## intermetallic Hf2Rh (No. 164)
SevenNet-l3i5 (machine-learned potential) results
volume: 19.0 Å³/atom

## VSn3S7Te (No. 156)
rVV10 results
volume: 23.5 Å³/atom

## ordered In0.8Ga0.2N (No. 12)
HISS results
volume: 11.6 Å³/atom

## TiCdCu2S2Se2 (No. 5)
PET-OMAD-S (machine-learned potential) results
volume: 21.0 Å³/atom

## lithium orthoniobate (Li3NbO4) (No. 12)
HISS results
volume: 9.2 Å³/atom
experiment: volume = 9.39 Å³/atom (20 K, diffraction)

## intermetallic BaIr2Ru (No. 160)
DFT (PBEsol) results
volume: 23.5 Å³/atom

## Sn2C9Si (No. 156)
DFT (r2SCAN) results
volume: 9.8 Å³/atom

## AlTi3CN MAX phase (No. 164)
DFT (PBEsol) results
volume: 12.1 Å³/atom

## post-perovskite PtCaO3
DFT (PBEsol) results
volume: 11.3 Å³/atom
experiment: volume = 11.40 Å³/atom (diffraction)

## bismuth tantalate (BiTaO4) (No. 88)
r2SCAN+D3(BJ)-ATM results
volume: 13.3 Å³/atom
experiment: BiTaO4 (Pnna): volume = 13.72 Å³/atom (diffraction)

## intermetallic Ba3La (No. 187)
HISS results
volume: 57.3 Å³/atom

## intermetallic NbAu4 (No. 87), under uniaxial strain of -1.6% in the [001] direction
HSEsol results
volume: 16.8 Å³/atom

## ordered Zn0.25Cd0.75O (No. 215)
DFT (r2SCAN) results
volume: 15.2 Å³/atom

## ordered BeHg2Te0.5Se2.5 (No. 8)
DFT (r2SCAN) results
volume: 25.5 Å³/atom

## ordered Mg0.5Cd0.5S0.5Te0.5 (No. 156), under uniaxial strain of -0.5% in the [0001] direction
PET-OMat-S+D3(BJ) (machine-learned potential) results
volume: 28.6 Å³/atom

## ordered Sn0.5Ge0.25Si0.25 (No. 25), under an applied pressure of 1 GPa
DFT (r2SCAN) results
volume: 27.4 Å³/atom